First-principles data

| crystal | space group | system | functional | calculated band gap [eV] | experiment |
|---|---|---|---|---|---|
| SbAlF6 | #148 | - | DSH | 8.15 | - |
| ordered CdSe0.75Te0.25 | #8 | under biaxial strain of +2.4% in the (100) plane, other dimensions fixed | r²SCAN | 0.78 | - |
| In2Al4As5Sb | #156 | - | B3PW91 | 1.45 | - |
| Sc2ZnGeO5 | P3m1 | - | HSE | 2.82 | - |
| LiScTe2 | Pmma | - | M06-SX | 0.19 | - |
| lead tellurite (PbTeO3) | #14 | - | HSE | 3.90 | - |
| C10H6B2F4N4 | #12 | 6 GPa | evGW0@r²SCAN | 6.30 | - |
| C18H14O2S2 | #2 | 1 GPa | r²SCAN+rVV10 | 0.82 | - |
| YCo | Cmcm | - | TPSS | 0.00 | - |
| zinc telluride (ZnTe) | #62 | 1 GPa | PBE0 | 2.60 | ZnTe (F-43m) at ambient pressure: band gap 2.39 eV (2 K) |
| full-Heusler HfNi2Sn | Fm-3m | - | HSE | 0.00 | band gap 0 eV (Heusler, a metal, no gap) |
| Ba3Cu6SiGe2 | C2/m | +2.25% biaxial strain in the (001) plane | HSE | 0.00 | - |
| LaFeSi3 | #107 | - | HSE | 0.00 | - |
| YTiZrIr2 | #119 | - | r²SCAN | 0.00 | - |
| Ni5Cu3In4 | P3m1 | at 8 GPa | TM | 0.00 | - |
| HfTi3C2N2 | R-3m | - | r²SCAN | 0.00 | - |